formula, space group, case, method, remark, result, expt.
ordered W0.75Mo0.25O3, "I4mm, No. 107", at a pressure of 6 GPa, PBEsol, -, volume 13.5 Å³ per atom, -
Sc2GaAl, Cmmm, -, PBE, -, formation energy -0.51 eV per atom, -
Si15C, "Amm2, No. 38", -, PBEsol, doubtful: it includes the strain energy of another functional's geometry, formation energy 0.09 eV per atom, -
arsenopyrite-type RuSbS, -, uniaxial strain ∥ [010]: +1.5%, GLLB-SC, -, computed smallest direct gap 1.504 eV, -
CO2, P63/mmc, -, PBEsol, -, volume 10.5 Å³ per atom, "CO2 (Pa-3): volume = 14.82 Å³/atom (150 K, diffraction)"
YReRu2Si2, "Cmmm, No. 65", uniaxial strain ∥ [100]: +2%, PBE, -, lattice constant a 5.691 Å; lattice constant b 9.303 Å; lattice constant c 3.760 Å; density 8.901 g/cm³; mean distance to the nearest neighbour 2.563 Å; shortest distance from Re to its first shell of neighbours 2.473 Å, -
NiBi2SnO6, "R3, No. 146", -, PBEsol+U, -, magnetic moment 0.20 μB per atom, -
ordered In0.5Al0.5Sb, "R3m, No. 160", -, PET-MAD-S 1.6 (machine-learned potential), -, volume 32.1 Å³ per atom, -
Cd3S2Se, "I-4m2, No. 119", -, HSEsol, -, computed band gap 1.76 eV, -
TaRhRu2, "P4/mmm, No. 123", -, PBEsol, -, lowest optical phonon at the zone centre (negative if imaginary) 131.6 cm⁻¹, -
AuCr2GaO4, "C2/m, No. 12", -, PBEsol, not the ground state, lattice constant a 12.63 Å; lattice constant b 2.928 Å; lattice constant c 5.020 Å; density 7.850 g/cm³; mean distance to the nearest neighbour 1.997 Å; β of the conventional cell 97.79 °, -
MnFeNi2P2, "Pmn21, No. 31", -1% (001) biaxial strain, PBEsol, -, volume 10.5 Å³ per atom, -
Si3C2Sn, P3m1, "+2.4% biaxial strain in the (0001) plane, other dimensions held", r²SCAN, -, "energy relative to the unstrained cell 14.62 meV/atom; mean in-plane stress, positive in tension 5.926 GPa", -
potassium fluoride, "Fm-3m, No. 225", "under uniaxial strain of +2% in the [001] direction, other dimensions fixed", PBE+D3(BJ), -, static dielectric constant 6.3, unstrained KF (Fm-3m): static permittivity = 5.5 (table mostly at 300 K)
FeCoNi2, "R-3m, No. 166", -1.5% (0001) biaxial strain, PBEsol, -, magnetic moment 1.35 μB per atom, -
LuGa3O6, "Cm, No. 8", +2.4% (010) biaxial strain, PBE+D3(BJ), doubtful, hole mass (harmonic mean over directions) 0.969 m_e, -